DFT results

Calculations on gallium telluride (Ga2Te5) (I4/m, tetragonal) (+3% uniaxial strain along [100], other dimensions held) with PBEsol yield a mean electron effective mass of 0.16 electron masses.

Calculations on ordered Zr0.5Ti2.5S4 (Cmmm, orthorhombic) (-3% uniaxial strain along [001]) with BEEF-vdW yield a density of states within about 0.4 eV of the Fermi level of 0.771 states/eV per atom.

Calculations on Ti3Co2Cu2Al intermetallic (Pmm2, orthorhombic) with EAM (force field) yield a lowest optical phonon at the zone centre (negative if imaginary) of -39.87 cm⁻¹.

Calculations on FePt2Ni intermetallic (P4/mmm, tetragonal) (-1% uniaxial strain along [100]) with PBEsol yield a density of states within about 0.2 eV of the Fermi level of 0.931 states/eV per atom, a spin polarisation near the Fermi level of -55.21 %, a largest spin moment on one atom of 3.103 μB, an energy relative to the unstrained cell of 0.885 meV/atom and a uniaxial stress, positive in tension of -2.068 GPa.

When unstrained GaSe (P63/mmc) is measured, the volume is 24.13 Å³/atom (diffraction). With rev-vdW-DF2, we obtain for β-GaSe (P63/mmc, hexagonal) (+2% uniaxial strain along [11-20]) a volume of 25 Å³ per atom.

Calculations on TaMo8 intermetallic (I4/mmm, tetragonal) (at 3 GPa) with EAM (force field) yield a volume of 16 Å³ per atom.

Calculations on Fe3In2 (R-3m) with r2SCAN (remark: doubtful: it includes the strain energy of another functional's geometry) yield a formation energy of 0.1 eV per atom.

With HSE06, we obtain for ordered Mg0.25Cd0.75Se0.25S0.25Te0.5 (Cm, monoclinic) a formation energy of -0.8 eV per atom.